Computed values

Sc6MgZr3 (P21/m) | r2SCAN | average volume per atom: 24.1 Å3/atom
F$_{6}$LiTlZr (P$\bar{3}$1c) | r2SCAN | average volume per atom: 17.0 Å3/atom
V5FeSi2 (P-4m2) | r2SCAN | average volume per atom: 12.3 Å3/atom
Zr4CoGe (P4/mcc) | r2SCAN | average volume per atom: 19.3 Å3/atom
PuS$_{4}$Tl$_{4}$ (C2/m) | r2SCAN+rVV10 | average volume per atom: 27.6 Å3/atom
CdMgPo$_{2}$ (R3m) | r2SCAN+rVV10 | average volume per atom: 37.0 Å3/atom
BaGaIn$_{3}$ (Cmcm) | r2SCAN | average volume per atom: 28.1 Å3/atom
CuGeIn$_{2}$O$_{6}$ (P1) | r2SCAN | average volume per atom: 11.1 Å3/atom
GaNi$_{6}$Rh (C2/m) | r2SCAN | average volume per atom: 11.3 Å3/atom
C22H27CoO6Ti (P1) | r2SCAN+rVV10 | average volume per atom: 9.4 Å3/atom
BSe (Fmm2) | r2SCAN+rVV10 | average volume per atom: 16.5 Å3/atom
BaNiSb2 (Fmm2) | r2SCAN+rVV10 | average volume per atom: 28.1 Å3/atom
Pd$_{5}$Sr$_{6}$ (Immm) | r2SCAN | average volume per atom: 27.9 Å3/atom
Zr5Al (Cm) | r2SCAN | average volume per atom: 22.1 Å3/atom
O$_{6}$PtPuRa$_{2}$ (Fm$\bar{3}$m) | r2SCAN+U | average volume per atom: 15.4 Å3/atom
FeSnY$_{4}$ (P$\bar{1}$) | r2SCAN | average volume per atom: 27.5 Å3/atom
Ca$_{3}$Co$_{4}$Ga$_{4}$ (I$\bar{4}$3m) | r2SCAN | average volume per atom: 18.2 Å3/atom
In$_{3}$La$_{2}$NpTe$_{6}$ (C2/m) | r2SCAN+rVV10 | average volume per atom: 35.9 Å3/atom
Au$_{2}$BaIn$_{3}$ (C2/m) | r2SCAN | average volume per atom: 25.9 Å3/atom
Cl$_{8}$CsH$_{2}$Pu (P$\bar{1}$) | r2SCAN+rVV10 | average volume per atom: 26.2 Å3/atom
MnNb$_{2}$Ti (I4/mmm) | r2SCAN | average volume per atom: 15.7 Å3/atom
Ge$_{2}$Ru$_{2}$Sm$_{3}$ (Pbcm) | r2SCAN | average volume per atom: 21.5 Å3/atom; vs measured: volume = 21.26 Å³/atom (diffraction)
AgFeO$_{6}$Si$_{2}$ (C2/c) | r2SCAN+U | average volume per atom: 11.1 Å3/atom
CuInGa2 (Cmcm) | r2SCAN | average volume per atom: 17.5 Å3/atom